* monoclinic La2 N2 S1 [C2/c]: r2SCAN+rVV10 K0 95 GPa
* tetragonal copper magnesium oxide (CuMg4O5) [I4/mmm]: DFT-r2SCAN K0 173 GPa
* orthorhombic ordered Mg0.25Cd0.75S [Pmn21]: r2SCAN+rVV10 K0 62 GPa
* orthorhombic yttrium titanium nitride (Y2TiN3) [Immm]: DFT-PBEsol K0 199 GPa
* pyrite-type GeN2 [Pa-3]: DFT-r2SCAN K0 274 GPa [experiment: bulk modulus 284 GPa]
* NiTeO3 [Pnma]: r2SCAN+U+rVV10 K0 124 GPa
* Y4Te3Se4 [C2/m]: r2SCAN+rVV10 K0 51 GPa
* Al2MoO6 [P42/mnm]: DFT-r2SCAN K0 234 GPa